Calculated properties

According to MACE-MPA-0 (machine-learned potential), Co3Mn2Zn (P-3m1) has a ΔE_f of -0.03 eV atom⁻¹.
According to MACE-MPA-0 (machine-learned potential), Cu4Nb3Ru5 (Pmmm) has a G_Hill of 74.13 GPa, a VRH-averaged elastic modulus E of 201.3 GPa, a Poisson's ratio from the Hill-averaged bulk and shear moduli of 0.358, a polycrystalline longitudinal elastic wave velocity v_l of 5.742 km s⁻¹, a transverse elastic wave velocity in the polycrystal of 2.703 km s⁻¹ and a Debye temperature from elastic constants of 374.4 K.
At the rigid-ion Morse (force field) level, karrooite (magnesium dititanate) (Cmcm) (-1.6% biaxial strain in the (010) plane) shows a volume per atom of 11.4 Å^3/atom. Experiment gives unstrained MgTi2O5 (Cmcm) a volume of 11.37 Å³/atom (diffraction).
According to r2SCAN, O4ScY (Cm) (remark: doubtful) has an effective mass of electrons of 4.79 mₑ.
At the HSE06 level, Au3NbS3Se (R3m) shows a calculated electronic band gap of 1.32 eV.
At the mBJ level, Ca5O15Sb3Ta (P3m1) shows an effective mass of electrons of 0.52 mₑ.
At the PBEsol level, ordered SrCaMg0.5Cd0.5P2 (Cm) (-1% uniaxial strain along [100]) shows an effective mass of electrons of 0.35 mₑ.
At the SCAN level, HfTe (P-6m2) shows a calculated electronic band gap of 0.00 eV.
At the PBEsol level, ordered In0.5Al0.5P0.5As0.5 (P3m1) (+1.5% uniaxial strain along [1-100]) shows a m_h* (harmonic average over directions) of 0.174 mₑ, an E(ε) − E(0) of 1.462 meV atom⁻¹ and an applied uniaxial stress (σ > 0 for tension) of 1.390 GPa.
According to PBEsol, CuHgLiSnTe4 (I-4) has a volume per atom of 30.7 Å^3/atom.
At the LDA level, kesterite copper cadmium germanium selenide (I-4) (remark: doubtful: it includes the strain energy of another functional's geometry) shows a ΔE_f of -0.27 eV atom⁻¹.
At the HSE03 level, CrIrNiTa (Pmmm) shows a calculated electronic band gap of 0.00 eV.
According to MACE-MPA-0 (machine-learned potential), Ni3Zn2Sn (P-3m1) (+3.6% shear strain between [11-20] and [0001]) has an E(ε) − E(0) of 1.607 meV atom⁻¹ and a shearing stress of 1.076 GPa.
At the PET-OMAD-S (machine-learned potential) level, Mg3STe2 (Imm2) shows a G_Hill of 13.51 GPa, a VRH-averaged elastic modulus E of 36.38 GPa, a Poisson's ratio from the Hill-averaged bulk and shear moduli of 0.347, a polycrystalline longitudinal elastic wave velocity v_l of 4.111 km s⁻¹, a transverse elastic wave velocity in the polycrystal of 1.991 km s⁻¹ and a Debye temperature from elastic constants of 216.2 K.
At the HSE12s level, ordered Ag4Al1.5Ga1.5 (Pm) (Pm order with 42% unlike pairs) (remark: doubtful: it includes the strain energy of another functional's geometry) shows an energy relative to the Pm ordering with 67% unlike pairs of -3.275 meV atom⁻¹.
According to WC, MoPdTaTi (P4mm) (+4.5% shear strain between [100] and [001]) has a near-Fermi-level density of states (DOS, window half-width ≈ 0.2 eV) of 0.797 states/eV per atom and an average electron speed at the Fermi level of 3.374 10⁵ m/s.